Relaxed structures from a DFT study of interstitial Mn in ZnTe (F-43m)

They can include metastable forms and reference structures, such as a clean host or a free molecule. Learned potentials proposed many of the starting structures, and made any amorphous part.

A periodic cell (MnTe27Zn27, atomic moments summing to 2.9 μB), relaxed in r2SCAN+rVV10:
55
Lattice="9.1221 0 -9.1221 0 9.1221 -9.1221 9.1221 9.1221 0" pbc="T T T"
Zn 15.212 15.2 -18.229
Te 10.619 10.623 -16.69
Te 13.683 13.676 -16.71
Te 16.725 16.734 -16.729
Zn 6.085 9.111 -15.176
Zn 12.158 9.131 -15.172
Zn 12.169 15.219 -15.189
Te 16.728 13.704 -13.849
Te 10.639 7.597 -13.657
Te 7.599 10.652 -13.684
Te 10.647 13.683 -13.676
Te 13.696 16.703 -13.651
Te 13.673 10.627 -13.639
Zn 3.045 9.122 -12.157
Zn 9.156 9.203 -12.169
Zn 9.132 15.207 -12.15
Zn 9.134 3.048 -12.123
Zn 6.079 6.07 -12.114
Zn 15.234 9.134 -12.131
Zn 6.092 12.169 -12.144
Zn 12.158 12.186 -12.138
Mn 8.477 5.417 -11.488
Te 10.84 4.595 -10.604
Te 13.714 7.622 -10.617
Te 7.599 7.776 -10.617
Te 4.562 10.636 -10.637
Te 16.72 10.646 -10.608
Te 10.662 10.657 -10.614
Te 7.606 13.68 -10.632
Te 13.671 13.669 -10.609
Te 10.646 16.724 -10.635
Zn 9.119 0.004 -9.123
Zn 6.068 3.038 -9.081
Zn 9.102 6.084 -9.089
Zn 12.163 9.121 -9.1
Zn 9.117 12.169 -9.106
Zn 12.157 15.2 -9.121
Zn 5.999 9.162 -9.021
Zn 3.072 12.091 -9.04
Te 7.59 4.554 -7.572
Te 4.539 7.572 -7.558
Te 10.636 7.594 -7.593
Te 7.611 10.631 -7.579
Te 13.674 10.623 -7.564
Te 10.663 13.668 -7.605
Zn 3.041 3.048 -6.052
Zn 9.114 3.063 -6.061
Zn 0.049 6.121 -6.143
Zn 6.106 6.082 -6.051
Zn 9.144 9.128 -6.053
Zn 6.025 12.104 -6.089
Te 4.586 4.553 -4.557
Te 7.613 7.605 -4.54
Te 10.639 10.655 -4.527
Zn 3.131 6.131 -3.059

A periodic cell (MnTe27Zn27, atomic moments summing to 3 μB), relaxed in r2SCAN+rVV10:
55
Lattice="9.1221 0 -9.1221 0 9.1221 -9.1221 9.1221 9.1221 0" pbc="T T T"
Te 13.63 13.576 -16.785
Te 16.724 16.65 -16.752
Te 10.574 10.601 -16.674
Zn 12.135 9.148 -15.175
Zn 15.18 12.192 -15.184
Zn 15.219 18.181 -15.23
Te 13.715 16.597 -13.757
Te 10.608 7.613 -13.701
Te 7.602 10.596 -13.721
Te 13.672 10.644 -13.672
Te 16.754 13.629 -13.652
Te 10.625 13.672 -13.681
Zn 12.238 18.124 -12.251
Zn 12.155 6.21 -12.151
Zn 6.146 12.146 -12.207
Zn 12.145 12.161 -12.158
Zn 15.211 15.149 -12.168
Zn 9.106 9.122 -12.15
Zn 15.195 9.166 -12.129
Zn 9.127 15.207 -12.148
Zn 9.124 3.098 -12.015
Te 7.514 7.634 -10.651
Te 4.641 10.568 -10.749
Te 10.651 16.735 -10.655
Te 13.711 7.627 -10.619
Te 10.627 10.625 -10.638
Te 16.696 10.648 -10.603
Te 7.599 13.667 -10.645
Te 13.659 13.671 -10.636
Te 10.603 4.949 -10.491
Zn 11.989 2.971 -9.146
Zn 12.139 9.113 -9.116
Zn 18.22 9.113 -9.123
Zn 9.117 12.159 -9.12
Zn 15.169 12.155 -9.12
Zn 6.036 15.151 -9.118
Zn 12.14 15.206 -9.125
Zn 6.049 9.116 -9.047
Zn 8.897 6.245 -8.949
Te 4.509 7.594 -7.573
Te 10.612 7.625 -7.551
Te 13.703 10.595 -7.616
Te 7.578 10.656 -7.587
Te 10.639 13.663 -7.6
Te 7.516 4.542 -7.538
Zn 9.104 3.042 -6.063
Zn 12.144 6.008 -6.147
Zn 9.035 9.106 -6.061
Zn 12.203 12.139 -6.141
Zn 9.112 15.174 -6.065
Zn 6.021 6.104 -6.025
Te 10.743 10.541 -4.659
Te 4.501 4.541 -4.508
Te 7.563 7.592 -4.514
Mn 2.419 2.819 -2.482

A periodic cell (MnTe27Zn27, atomic moments summing to 4.3 μB), relaxed in r2SCAN+rVV10:
55
Lattice="9.1221 0 -9.1221 0 9.1221 -9.1221 9.1221 9.1221 0" pbc="T T T"
Zn 9.161 9.169 -18.223
Te 10.673 10.695 -16.72
Te 13.723 13.716 -16.716
Te 16.756 16.75 -16.714
Zn 6.111 9.124 -15.179
Zn 12.184 9.163 -15.211
Zn 9.15 12.176 -15.159
Zn 15.239 12.208 -15.192
Te 10.679 7.64 -13.676
Te 7.613 10.655 -13.683
Te 13.705 10.678 -13.689
Te 10.669 13.713 -13.667
Te 16.779 13.706 -13.665
Te 13.666 16.723 -13.714
Zn 6.105 6.208 -12.17
Zn 9.175 9.208 -12.181
Zn 15.218 9.169 -12.166
Zn 12.198 12.203 -12.155
Zn 3.084 9.133 -12.147
Te 10.792 4.561 -10.696
Te 7.599 7.766 -10.67
Te 4.584 10.667 -10.652
Mn 7.587 4.459 -10.641
Te 13.717 7.634 -10.642
Te 10.68 10.683 -10.631
Te 16.747 10.689 -10.633
Te 7.626 13.708 -10.639
Te 13.727 13.697 -10.612
Te 10.671 16.75 -10.627
Zn 9.009 5.995 -9.252
Zn 3.077 6.129 -9.098
Zn 15.237 6.125 -9.119
Zn 12.117 9.079 -9.133
Zn 6.089 9.214 -9.098
Zn 3.108 12.189 -9.116
Zn 9.154 12.21 -9.116
Zn 6.021 2.995 -8.949
Te 10.564 7.514 -7.694
Te 4.599 7.64 -7.59
Te 13.627 10.561 -7.563
Te 7.637 10.686 -7.589
Te 10.679 13.711 -7.596
Te 7.562 4.551 -7.469
Zn 3.058 3.059 -6.081
Zn 0.054 6.127 -6.079
Zn 12.136 6.103 -6.128
Zn 9.133 9.087 -6.141
Zn 6.068 6.126 -6.022
Te 4.577 4.56 -4.564
Te 10.695 10.573 -4.623
Te 7.624 7.636 -4.545
Zn 0.176 3.012 -3.102
Zn 3.117 6.126 -3.077
Zn 6.112 3.076 -3.037
Zn 9.148 6.123 -3.028

A periodic cell (MnTe27Zn27, charge -1, atomic moments summing to 3.8 μB), relaxed in r2SCAN+rVV10 with forces of up to 0.20 eV/Å left:
55
Lattice="9.1221 0 -9.1221 0 9.1221 -9.1221 9.1221 9.1221 0" pbc="T T T"
Te 10.606 10.678 -16.751
Te 16.702 16.908 -16.756
Te 13.601 13.687 -16.744
Zn 12.088 9.139 -15.225
Zn 15.106 12.165 -15.19
Te 10.565 7.556 -13.767
Te 13.613 10.631 -13.696
Te 7.579 10.68 -13.723
Te 10.616 13.726 -13.728
Te 13.648 16.771 -13.724
Te 16.64 13.706 -13.635
Zn 9.087 3.096 -12.173
Zn 6.029 6.149 -12.164
Zn 12.13 6.142 -12.205
Zn 9.105 9.141 -12.242
Zn 15.157 9.139 -12.189
Zn 12.128 12.213 -12.208
Te 10.627 4.606 -10.673
Te 13.645 7.624 -10.69
Te 7.58 7.656 -10.681
Te 10.638 10.635 -10.725
Te 4.524 10.692 -10.688
Te 16.683 10.67 -10.698
Te 7.59 13.697 -10.748
Te 13.659 13.711 -10.684
Te 10.609 16.769 -10.688
Zn 9.107 0.082 -9.177
Zn 9.101 6.137 -9.157
Zn 3.061 6.153 -9.193
Zn 12.144 9.145 -9.184
Zn 6.043 9.173 -9.173
Zn 9.137 12.183 -9.241
Zn 15.173 12.196 -9.163
Zn 12.124 3.071 -9.138
Mn 6.092 15.198 -9.124
Te 13.641 10.669 -7.655
Zn 7.514 13.716 -7.689
Te 10.703 13.71 -7.71
Te 7.568 4.597 -7.646
Te 10.622 7.648 -7.64
Te 4.532 7.659 -7.635
Te 7.575 10.656 -7.646
Zn 9.018 15.196 -6.209
Zn 6.038 0.083 -6.104
Zn 9.094 3.09 -6.113
Zn 6.056 6.139 -6.116
Zn 12.129 6.099 -6.123
Zn 9.102 9.167 -6.115
Zn 12.158 12.217 -6.137
Te 4.534 4.607 -4.597
Te 7.575 7.65 -4.598
Te 10.61 10.711 -4.607
Zn 6.062 3.077 -3.091
Zn 9.099 6.1 -3.099
Zn 12.127 9.177 -3.082

A periodic cell (MnTe27Zn27, charge -1, atomic moments summing to 2.2 μB), relaxed in r2SCAN+rVV10:
55
Lattice="9.1221 0 -9.1221 0 9.1221 -9.1221 9.1221 9.1221 0" pbc="T T T"
Te 13.614 13.722 -16.78
Te 16.689 16.834 -16.775
Te 10.614 10.672 -16.743
Zn 9.096 6.261 -15.243
Zn 12.11 9.151 -15.224
Zn 14.947 12.148 -15.179
Te 16.638 13.729 -13.759
Te 13.624 16.783 -13.763
Te 10.674 7.603 -13.659
Te 7.595 10.67 -13.727
Te 10.62 13.71 -13.72
Te 13.627 10.568 -13.621
Zn 9.109 9.154 -12.223
Zn 12.135 12.198 -12.204
Zn 18.191 12.239 -12.229
Zn 15.131 15.289 -12.228
Zn 12.226 6.136 -12.11
Zn 15.176 9.062 -12.109
Te 10.598 4.603 -10.69
Te 7.555 7.651 -10.696
Te 10.713 10.573 -10.707
Te 4.505 10.709 -10.712
Te 16.69 10.704 -10.701
Te 7.556 13.723 -10.723
Te 13.644 13.737 -10.692
Te 10.58 16.781 -10.714
Te 13.8 7.491 -10.542
Zn 9.155 12.153 -9.385
Zn 9.088 0.081 -9.152
Zn 9.089 6.141 -9.168
Zn 12.231 9.064 -9.168
Zn 6.011 9.195 -9.199
Zn 15.169 12.218 -9.168
Zn 12.111 15.29 -9.201
Zn 12.114 3.087 -9.134
Mn 6.189 15.105 -9.027
Te 4.52 7.649 -7.654
Te 7.539 10.727 -7.675
Zn 7.51 13.668 -7.682
Te 10.578 13.729 -7.698
Te 7.574 4.602 -7.645
Te 10.589 7.655 -7.636
Te 13.634 10.707 -7.648
Zn 6.064 0.08 -6.136
Zn 9.101 3.086 -6.117
Zn 6.053 6.139 -6.125
Zn 12.108 6.091 -6.14
Zn 9.071 9.211 -6.142
Zn 12.108 12.244 -6.143
Te 4.53 4.605 -4.615
Te 7.584 7.65 -4.624
Te 10.597 10.708 -4.62
Zn 6.085 3.087 -3.102
Zn 9.079 6.087 -3.104
Zn 12.12 9.174 -3.096

A periodic cell (MnTe27Zn27, charge +1, atomic moments summing to 3.8 μB), relaxed in r2SCAN+rVV10 with forces of up to 0.13 eV/Å left:
55
Lattice="9.1221 0 -9.1221 0 9.1221 -9.1221 9.1221 9.1221 0" pbc="T T T"
Te 10.605 10.671 -16.749
Te 13.543 13.654 -16.697
Te 16.731 16.86 -16.727
Zn 12.133 9.159 -15.259
Zn 9.152 6.261 -15.18
Zn 15.028 12.121 -15.15
Te 10.681 7.65 -13.659
Te 7.585 10.672 -13.731
Te 10.607 13.702 -13.73
Te 16.669 13.727 -13.747
Te 13.625 16.78 -13.748
Te 13.62 10.593 -13.641
Zn 12.179 6.099 -12.159
Zn 9.08 9.16 -12.209
Zn 12.137 12.224 -12.198
Zn 15.128 15.294 -12.212
Te 7.639 13.655 -10.792
Te 10.587 4.602 -10.692
Te 7.557 7.644 -10.693
Te 10.695 10.592 -10.717
Te 4.505 10.699 -10.708
Te 16.682 10.705 -10.695
Te 13.648 13.735 -10.689
Te 10.588 16.778 -10.712
Te 13.714 7.567 -10.628
Zn 9.19 12.122 -9.311
Zn 9.115 0.1 -9.198
Zn 12.075 3.056 -9.186
Zn 9.073 6.128 -9.167
Zn 6.007 9.175 -9.208
Zn 15.17 12.226 -9.165
Zn 12.124 15.293 -9.209
Zn 12.186 9.109 -9.138
Mn 6.148 15.111 -9.064
Te 7.571 4.597 -7.65
Te 4.526 7.641 -7.659
Te 10.579 7.651 -7.654
Te 7.551 10.709 -7.668
Te 13.638 10.703 -7.656
Te 10.585 13.73 -7.667
Zn 7.6 13.68 -7.609
Zn 6.015 0.101 -6.101
Zn 9.082 3.089 -6.131
Zn 6.051 6.122 -6.146
Zn 12.065 6.158 -6.099
Zn 9.092 9.191 -6.119
Zn 12.12 12.206 -6.118
Te 4.525 4.603 -4.627
Te 7.559 7.647 -4.637
Te 10.606 10.688 -4.616
Zn 6.027 3.057 -3.138
Zn 9.113 6.156 -3.15
Zn 12.122 9.174 -3.091
Zn 9.101 12.198 -3.098
Zn 6.082 9.111 -3.031

A periodic cell (MnTe27Zn27, charge -2, atomic moments summing to 3.2 μB), relaxed in r2SCAN+rVV10:
55
Lattice="9.1221 0 -9.1221 0 9.1221 -9.1221 9.1221 9.1221 0" pbc="T T T"
Te 13.652 13.739 -16.794
Te 16.67 16.865 -16.791
Te 10.596 10.679 -16.74
Zn 12.045 9.105 -15.213
Zn 15.11 12.207 -15.183
Te 10.508 7.497 -13.824
Te 13.594 10.626 -13.722
Te 7.593 10.681 -13.73
Te 10.625 13.738 -13.726
Te 13.652 16.769 -13.722
Te 16.593 13.697 -13.556
Zn 9.121 9.107 -12.278
Zn 9.076 3.1 -12.155
Zn 12.087 6.146 -12.237
Zn 15.145 9.156 -12.189
Zn 12.122 12.194 -12.207
Zn 6.013 6.147 -12.128
Te 10.631 4.593 -10.654
Te 13.606 7.632 -10.726
Te 7.579 7.668 -10.674
Te 10.605 10.637 -10.734
Te 4.537 10.698 -10.674
Te 16.697 10.654 -10.681
Te 7.575 13.732 -10.705
Te 13.66 13.694 -10.679
Te 10.626 16.776 -10.689
Zn 9.106 6.147 -9.157
Zn 3.098 6.154 -9.204
Mn 15.165 6.165 -9.174
Zn 12.132 9.158 -9.198
Zn 9.141 12.226 -9.193
Zn 15.188 12.189 -9.159
Zn 9.098 0.055 -9.146
Zn 12.148 3.069 -9.103
Zn 6.066 9.193 -9.144
Te 13.664 10.647 -7.652
Te 10.797 13.698 -7.745
Zn 7.439 13.773 -7.725
Te 7.576 4.608 -7.641
Te 4.54 7.672 -7.626
Te 10.629 7.65 -7.629
Te 7.584 10.674 -7.623
Zn 8.954 15.038 -6.282
Zn 6.07 0.055 -6.113
Zn 3.077 3.096 -6.148
Zn 9.102 3.094 -6.106
Zn 6.059 6.147 -6.106
Zn 12.151 6.089 -6.142
Zn 9.106 9.172 -6.116
Te 4.554 4.599 -4.58
Te 7.59 7.659 -4.59
Te 10.616 10.727 -4.607
Zn 6.096 3.077 -3.058
Zn 9.098 6.096 -3.085
Zn 12.133 9.184 -3.089

A periodic cell (MnTe27Zn27, atomic moments summing to 3 μB), relaxed in r2SCAN+rVV10 with forces of up to 0.16 eV/Å left:
55
Lattice="9.1221 0 -9.1221 0 9.1221 -9.1221 9.1221 9.1221 0" pbc="T T T"
Te 10.598 10.666 -16.743
Te 13.593 13.665 -16.744
Te 16.708 16.859 -16.744
Zn 9.126 6.281 -15.214
Zn 12.117 9.154 -15.242
Zn 15.007 12.116 -15.152
Te 16.661 13.731 -13.751
Te 13.624 16.779 -13.759
Te 7.593 10.673 -13.727
Te 10.615 13.709 -13.731
Te 10.684 7.627 -13.65
Te 13.619 10.582 -13.631
Zn 9.1 9.161 -12.213
Zn 12.131 12.217 -12.202
Zn 18.219 12.225 -12.223
Zn 15.129 15.294 -12.22
Zn 12.211 6.115 -12.131
Te 7.598 13.676 -10.76
Te 10.604 4.603 -10.683
Te 7.558 7.65 -10.695
Te 10.702 10.593 -10.708
Te 4.5 10.698 -10.713
Te 16.69 10.715 -10.699
Te 13.642 13.74 -10.692
Te 10.578 16.779 -10.717
Te 13.762 7.547 -10.598
Zn 9.167 12.147 -9.337
Zn 9.092 0.086 -9.175
Zn 12.093 3.057 -9.152
Zn 9.082 6.134 -9.168
Zn 12.21 9.092 -9.152
Zn 6.006 9.185 -9.204
Zn 15.166 12.227 -9.168
Zn 12.107 15.291 -9.205
Mn 6.179 15.111 -9.046
Te 4.516 7.646 -7.659
Te 7.548 10.711 -7.673
Te 10.572 13.737 -7.679
Te 7.57 4.601 -7.648
Te 10.595 7.645 -7.648
Te 13.638 10.708 -7.65
Zn 7.499 13.667 -7.62
Zn 6.037 0.094 -6.111
Zn 9.09 3.091 -6.124
Zn 6.046 6.133 -6.138
Zn 12.106 6.105 -6.13
Zn 9.09 9.195 -6.139
Zn 12.108 12.233 -6.138
Te 4.53 4.599 -4.622
Te 7.576 7.647 -4.638
Te 10.601 10.699 -4.623
Zn 6.05 3.063 -3.117
Zn 9.09 6.107 -3.125
Zn 12.115 9.169 -3.099
Zn 6.09 9.098 -3.021

A periodic cell (MnTe27Zn27, atomic moments summing to 4.4 μB), relaxed in r2SCAN+rVV10:
55
Lattice="9.1221 0 -9.1221 0 9.1221 -9.1221 9.1221 9.1221 0" pbc="T T T"
Te 10.61 10.67 -16.754
Te 13.536 13.67 -16.687
Te 16.717 16.878 -16.741
Zn 18.199 15.259 -15.254
Zn 12.114 9.15 -15.239
Zn 15.11 12.154 -15.181
Te 10.606 7.613 -13.731
Te 13.62 10.626 -13.681
Te 7.585 10.673 -13.73
Te 10.606 13.701 -13.731
Te 16.652 13.72 -13.662
Te 13.637 16.775 -13.732
Zn 12.137 6.137 -12.201
Zn 6.018 6.157 -12.175
Zn 15.172 9.141 -12.179
Zn 9.098 9.151 -12.226
Zn 12.134 12.21 -12.202
Zn 18.215 12.211 -12.19
Te 7.652 13.667 -10.802
Te 10.611 4.607 -10.688
Te 13.651 7.623 -10.677
Te 7.573 7.65 -10.69
Te 10.652 10.628 -10.716
Te 4.521 10.696 -10.693
Te 16.686 10.684 -10.693
Te 13.654 13.718 -10.685
Te 10.608 16.772 -10.696
Zn 9.111 0.087 -9.179
Zn 12.097 3.068 -9.164
Zn 9.086 6.13 -9.169
Zn 12.156 9.149 -9.161
Zn 6.028 9.16 -9.188
Zn 9.152 12.155 -9.223
Zn 15.178 12.212 -9.164
Zn 12.161 15.274 -9.194
Mn 6.096 15.167 -9.124
Te 10.601 7.646 -7.653
Te 7.56 10.639 -7.652
Te 13.65 10.686 -7.652
Zn 7.552 13.69 -7.652
Te 10.669 13.72 -7.679
Te 7.571 4.601 -7.649
Te 4.528 7.648 -7.645
Zn 6.037 0.088 -6.104
Zn 9.085 3.083 -6.133
Zn 6.05 6.128 -6.132
Zn 12.075 6.147 -6.093
Zn 9.098 9.161 -6.118
Zn 12.15 12.21 -6.124
Te 4.531 4.606 -4.605
Te 7.564 7.645 -4.615
Te 10.601 10.698 -4.614
Zn 6.052 3.064 -3.119
Zn 9.123 6.146 -3.137
Zn 12.123 9.186 -3.09

A periodic cell (MnTe27Zn27, charge +2, atomic moments summing to 4.5 μB), relaxed in r2SCAN+rVV10 with forces of up to 0.10 eV/Å left:
55
Lattice="9.1221 0 -9.1221 0 9.1221 -9.1221 9.1221 9.1221 0" pbc="T T T"
Zn 12.181 12.176 -18.223
Zn 15.211 15.2 -18.228
Zn 9.138 9.135 -18.144
Te 10.67 10.651 -16.704
Te 13.691 13.681 -16.715
Te 16.725 16.712 -16.718
Zn 9.123 6.108 -15.175
Zn 6.119 9.122 -15.173
Zn 12.151 9.127 -15.168
Zn 9.135 12.139 -15.169
Zn 15.205 12.175 -15.202
Zn 12.177 15.202 -15.2
Te 10.646 7.597 -13.675
Te 7.62 10.626 -13.664
Te 13.684 10.649 -13.687
Te 10.663 13.669 -13.689
Te 16.72 13.685 -13.687
Te 13.697 16.71 -13.692
Zn 9.136 3.145 -12.153
Zn 6.108 6.106 -12.164
Zn 3.153 9.133 -12.159
Zn 12.147 12.139 -12.159
Zn 9.139 15.12 -12.157
Zn 12.149 6.109 -12.147
Zn 9.136 9.113 -12.148
Zn 15.124 9.13 -12.149
Zn 6.117 12.142 -12.149
Te 13.687 13.674 -10.68
Te 10.666 4.564 -10.618
Te 7.606 7.596 -10.641
Te 13.689 7.586 -10.623
Te 10.645 10.631 -10.642
Te 4.577 10.654 -10.619
Te 16.691 10.684 -10.591
Te 7.603 13.677 -10.63
Te 10.703 16.673 -10.59
Zn 9.134 6.109 -9.136
Zn 6.113 9.13 -9.137
Zn 12.15 9.122 -9.136
Zn 9.123 12.141 -9.141
Zn 5.958 3.176 -8.983
Zn 3.167 5.963 -8.997
Te 7.652 4.555 -7.589
Te 4.569 7.636 -7.596
Te 10.663 7.584 -7.599
Te 7.597 10.649 -7.601
Te 13.691 10.594 -7.593
Te 10.604 13.676 -7.601
Zn 3.176 3.175 -6.205
Zn 5.976 5.972 -6.186
Zn 9.139 9.13 -6.167
Te 7.566 7.549 -4.602
Te 10.696 10.68 -4.596
Te 4.573 4.554 -4.51
Mn 9.13 9.123 -3.029

A periodic cell (MnTe27Zn27, charge +2, atomic moments summing to 4.5 μB), relaxed in r2SCAN+rVV10 with forces of up to 0.24 eV/Å left:
55
Lattice="9.1221 0 -9.1221 0 9.1221 -9.1221 9.1221 9.1221 0" pbc="T T T"
Te 10.642 10.644 -16.763
Te 13.653 13.651 -16.741
Te 16.762 16.656 -16.732
Zn 6.088 9.113 -15.157
Te 16.685 13.67 -13.758
Te 10.639 7.618 -13.732
Te 7.616 10.64 -13.719
Te 13.639 10.64 -13.734
Te 10.619 13.68 -13.725
Te 13.671 16.694 -13.732
Zn 9.095 9.106 -12.186
Zn 6.076 12.128 -12.186
Zn 12.13 12.172 -12.216
Zn 15.204 15.214 -12.202
Te 16.776 10.696 -10.775
Te 10.647 4.553 -10.656
Te 7.589 7.583 -10.689
Te 13.614 7.554 -10.707
Te 4.561 10.615 -10.685
Te 10.609 10.645 -10.702
Te 7.581 13.671 -10.697
Te 13.669 13.672 -10.718
Te 10.642 16.703 -10.708
Zn 6.091 3.131 -9.185
Zn 9.098 6.099 -9.17
Zn 0.084 9.132 -9.185
Zn 6.072 9.101 -9.17
Mn 15.276 9.121 -9.227
Zn 3.063 12.133 -9.172
Zn 9.068 12.14 -9.175
Zn 6.051 15.106 -9.153
Zn 12.181 15.213 -9.186
Zn 12.024 9.129 -9.14
Te 4.553 7.581 -7.659
Te 7.577 10.616 -7.658
Te 10.645 13.65 -7.709
Te 7.613 4.554 -7.64
Te 10.6 7.578 -7.612
Te 13.659 10.644 -7.633
Zn 6.077 6.094 -6.154
Zn 3.053 9.109 -6.159
Zn 9.125 3.045 -6.12
Zn 12.139 6.071 -6.114
Zn 9.059 9.115 -6.126
Zn 6.067 12.117 -6.145
Zn 2.945 3.141 -6.036
Zn 0.132 5.954 -6.037
Te 4.6 4.539 -4.613
Te 7.576 7.575 -4.593
Te 10.653 10.583 -4.634
Zn 0.161 3.186 -3.258
Zn 2.95 5.971 -3.203
Zn 6.037 9.116 -3.157
Zn 9.107 6.075 -3.084
Zn 12.187 9.112 -3.074

A periodic cell (MnTe27Zn27, charge -2, atomic moments summing to 2.9 μB), relaxed in r2SCAN+rVV10 with forces of up to 0.12 eV/Å left:
55
Lattice="9.1221 0 -9.1221 0 9.1221 -9.1221 9.1221 9.1221 0" pbc="T T T"
Zn 9.127 9.119 -18.199
Te 13.748 13.72 -16.934
Te 16.738 16.705 -16.685
Te 10.648 10.607 -16.649
Zn 9.107 12.139 -15.122
Zn 15.095 12.121 -15.059
Zn 12.177 14.947 -14.916
Mn 14.629 14.546 -14.578
Te 16.98 13.676 -13.708
Te 10.645 7.595 -13.603
Te 13.649 10.468 -13.618
Te 7.634 10.577 -13.603
Te 13.712 16.901 -13.647
Te 10.511 13.519 -13.467
Zn 13.222 13.122 -13.193
Zn 12.168 6.054 -12.113
Zn 2.986 9.103 -12.066
Zn 6.09 12.111 -12.117
Zn 14.961 14.906 -12.121
Zn 9.067 15.148 -12.107
Zn 9.095 9.054 -11.963
Te 7.494 7.414 -10.653
Te 10.64 4.516 -10.582
Te 13.65 7.607 -10.602
Te 4.572 10.572 -10.585
Te 10.67 10.605 -10.633
Te 16.696 10.603 -10.602
Te 7.613 13.608 -10.59
Te 10.614 16.658 -10.581
Te 13.492 13.477 -10.471
Zn 6.049 3.014 -9.057
Zn 9.108 6.087 -9.055
Zn 6.131 9.03 -9.088
Zn 9.135 12 -9.094
Zn 3.034 12.096 -9.083
Zn 12.013 9.067 -9.05
Zn 12.149 15.138 -9.046
Te 7.596 4.493 -7.553
Te 4.552 7.531 -7.568
Te 13.651 10.574 -7.584
Te 10.633 13.603 -7.576
Te 10.688 7.439 -7.45
Te 7.559 10.592 -7.531
Zn 6.109 0.073 -6.06
Zn 0.137 6.103 -6.088
Zn 9.119 9.047 -6.085
Zn 6.078 6.028 -6.038
Zn 3.049 9.046 -6.034
Zn 12.161 12.109 -6.046
Te 4.552 4.499 -4.512
Te 7.595 7.541 -4.517
Te 10.626 10.573 -4.529
Zn 0.027 2.969 -2.963
Zn 6.071 9.06 -3.01
Zn 6.145 6.123 -0.095

A periodic cell (MnTe27Zn27, charge -2, atomic moments summing to 4.2 μB), relaxed in r2SCAN+rVV10:
55
Lattice="9.1221 0 -9.1221 0 9.1221 -9.1221 9.1221 9.1221 0" pbc="T T T"
Zn 12.057 12.069 -18.206
Zn 18.14 18.144 -18.098
Te 13.786 13.538 -16.886
Te 10.577 10.6 -16.637
Te 16.629 16.578 -16.583
Zn 12.163 9.124 -15.141
Zn 9.079 12.144 -15.096
Zn 15.143 18.184 -15.103
Zn 12.18 15.01 -14.939
Mn 14.711 14.704 -14.684
Te 13.729 10.6 -13.676
Te 16.927 13.527 -13.741
Te 10.647 7.57 -13.634
Te 7.593 10.538 -13.617
Te 10.528 13.558 -13.484
Te 13.524 16.938 -13.509
Zn 13.254 13.221 -13.227
Zn 14.942 14.985 -12.165
Zn 15.199 9.131 -12.106
Zn 6.094 12.103 -12.123
Zn 9.108 15.201 -12.095
Zn 9.13 2.957 -12.018
Zn 9.114 9.057 -11.998
Te 7.503 7.411 -10.696
Te 10.746 10.589 -10.71
Te 10.629 4.562 -10.579
Te 13.681 7.58 -10.603
Te 7.649 13.599 -10.624
Te 4.575 10.625 -10.544
Te 16.695 10.61 -10.526
Te 13.51 13.53 -10.487
Te 10.584 16.72 -10.524
Zn 9.228 12.012 -9.18
Zn 6.122 15.139 -9.207
Zn 3.029 6.065 -9.055
Zn 9.079 6.092 -9.053
Zn 6.1 9.001 -9.139
Zn 12.043 9.067 -9.074
Zn 6.02 3.028 -9.034
Te 7.71 10.474 -7.666
Te 13.659 10.541 -7.554
Te 10.668 13.59 -7.597
Te 7.578 4.517 -7.533
Te 10.709 7.434 -7.481
Te 4.547 7.574 -7.545
Zn 0.123 6.007 -6.072
Zn 6.193 11.966 -6.144
Zn 6.075 6.066 -6.021
Zn 9.185 9.022 -6.038
Zn 12.172 12.1 -6.039
Te 4.563 4.502 -4.513
Te 7.593 7.58 -4.493
Te 10.601 10.63 -4.508
Zn 3.056 6.059 -3.005
Zn 2.885 0.107 -2.832
